Simulation summary

Q: What does B3LYP give for BePbHgSe3 [Cm, no. 8] (cell parameters taken from BeCdHgSe3)?
A: The theoretical Eg^dir is 2.678 eV.

Task: estimate the r2SCANh result for GeBr3 [R-3, no. 148] (cell parameters taken from SiBr3).
Answer: theoretical Eg^dir 3.869 eV

Task: estimate the optPBE-vdW result for La3NbO7 [Pnma, no. 62].
Answer: theoretical Eg^dir 3.101 eV

Task: estimate the GW (G₀W₀@PBEsol) result for SrAg2F8 [I422].
Answer: theoretical Eg^dir 5.217 eV and median optical excitation energy 8.439 eV

Task: estimate the HSE06 result for CaBiS2Br [C2/m].
Answer: theoretical Eg^dir 2.936 eV

Task: estimate the HSE06 result for Cu2SnSe2Te [Imm2, no. 44] (cell parameters taken from Cu2SnS2Te).
Answer: theoretical Eg^dir 0.761 eV

Task: estimate the HSE06 result for Rb2Cu2TiS4 [P4_2/mcm, no. 132] (+0.5% equibiaxial strain in (001)).
Answer: theoretical Eg^dir 3.019 eV

Q: What does PBE0 give for In2GaAlP4 [R3m, no. 160] (-1.6% equibiaxial strain in (0001))?
A: The theoretical Eg^dir is 2.478 eV.

Task: estimate the optB88-vdW result for Cs3TaSe4 [I-42m, no. 121].
Answer: theoretical Eg^dir 2.247 eV

In experiments on unstrained Ga2S3 (monoclinic, Cc), the band gap is 3.05 eV (single crystal, 300 K, thermoreflectance).
Task: estimate the r²SCAN result for Ga2S3 [Cm, no. 8] (uniaxial ε_[001] = +1.6%, ε⊥ = 0).
Answer: theoretical Eg^dir 1.894 eV

Q: What does HSE06 give for Na3Ag3As2 [R-3m, no. 166] (uniaxial ε_[1-100] = +3.6%, ε⊥ = 0)?
A: The theoretical Eg^dir is 1.124 eV, the total energy per atom referenced to zero strain is 4.727 meV atom⁻¹ and the uniaxial stress σ (positive in tension) is 1.591 GPa.

Task: estimate the M06-HF result for CsAu2As [Cmcm, no. 63].
Answer: theoretical Eg^dir 6.090 eV

In experiments on Si (Fd-3m), the smallest direct gap is 3.4 eV (diamond, approximate).
Q: What does GGA-PBEsol give for Si?
A: The theoretical Eg^dir is 2.516 eV.

Q: What does SOGGA give for ScY2AlGaN5 [Cm, no. 8]?
A: The theoretical Eg^dir is 2.247 eV.

Task: estimate the HSEsol result for Ba2SrZr2TiO9 [P-3m1].
Answer: theoretical Eg^dir 4.297 eV

Q: What does HSE06 give for Na2AgTlF6 [R3] (at 7.5 GPa)?
A: The theoretical Eg^dir is 2.813 eV.